DFT results

| formula | symmetry | case | functional | remark | result | observed |
|---|---|---|---|---|---|---|
| TiHf3O8 | Immm | +3% strain along the [100] axis, no transverse cell relaxation | PET-OMat-S (machine-learned potential) | - | strain energy 15.07 meV per atom; axial stress under uniaxial loading (tensile positive) 12.80 GPa | - |
| hexagonal CdTe | - | - | PW91 | - | computed electronic band gap 0.6 eV | CdTe (P63mc): band gap 1.47 eV (film, UV-Vis absorption) |
| WS2 | P63/mmc | +3.6% biaxial strain in (0001), no Poisson relaxation | PBE+D3(BJ) | - | computed electronic band gap 0.6 eV | unstrained WS2 (P63/mmc): band gap 1.3 eV (approximate) |
| rock-salt TiC | Fm-3m | at 9 GPa | GGA-PBEsol | - | mean density of states in a window of roughly ±0.2 eV centred on EF 0.146 states/eV per atom | - |
| SrF2 | Pmc21 | - | GGA-PBE | - | relative energy (fluorite-type polymorph taken as zero) 199.1 meV per atom | - |
| Mo4ZrHfN6 | P312 | ε_biax = -0.5% in the (0001) plane | r²SCAN | - | atomic volume 11 Å³/atom | - |
| Ca3H2I4 | I4/mmm | under 3 GPa pressure | GGA-PBE | - | atomic volume 34 Å³/atom | - |
| HfSi3O8 | P3m1 | - | r2SCAN+rVV10 | - | computed direct gap Eg,dir 4.877 eV | - |
| CoMoTi | Ima2 | ε_biax = +1.2% in the (100) plane | GGA-PBEsol | - | atomic volume 14 Å³/atom | - |
| Li3N | P6/mmm | - | AM05 | - | directionally averaged hole effective mass (harmonic mean) 1.367 m_0 | - |
| TiMn3O6 | R3 | - | GGA-PBE | - | largest local spin magnetic moment μ_spin 4.188 μB | - |
| Nb4S5Se3 | P3m1 | ε_biax = +2% in the (0001) plane | rev-vdW-DF2 | - | computed electronic band gap 0.0 eV | - |
| Sn2Ge5S7 | C2/m | - | GGA-PBEsol | - | computed electronic band gap 0.0 eV | - |
| Hf2P | P-62m | ε_biax = -1.5% in the (0001) plane | PW91 | - | mean density of states in a window of roughly ±0.2 eV centred on EF 0.558 states/eV per atom | - |
| In3Lu | Pm-3m | - | vdW-DF-cx | without LO-TO splitting | highest phonon wavenumber at q = 0 (without LO–TO splitting) 143 cm-1 | - |
| Ge2Si5C5 | Cm | under 8 GPa pressure | GGA-PBE | doubtful: the cells may differ in a second way, such as a distortion that only some of them made, so their differences needn't come from the stated change | atomic volume 13 Å³/atom | - |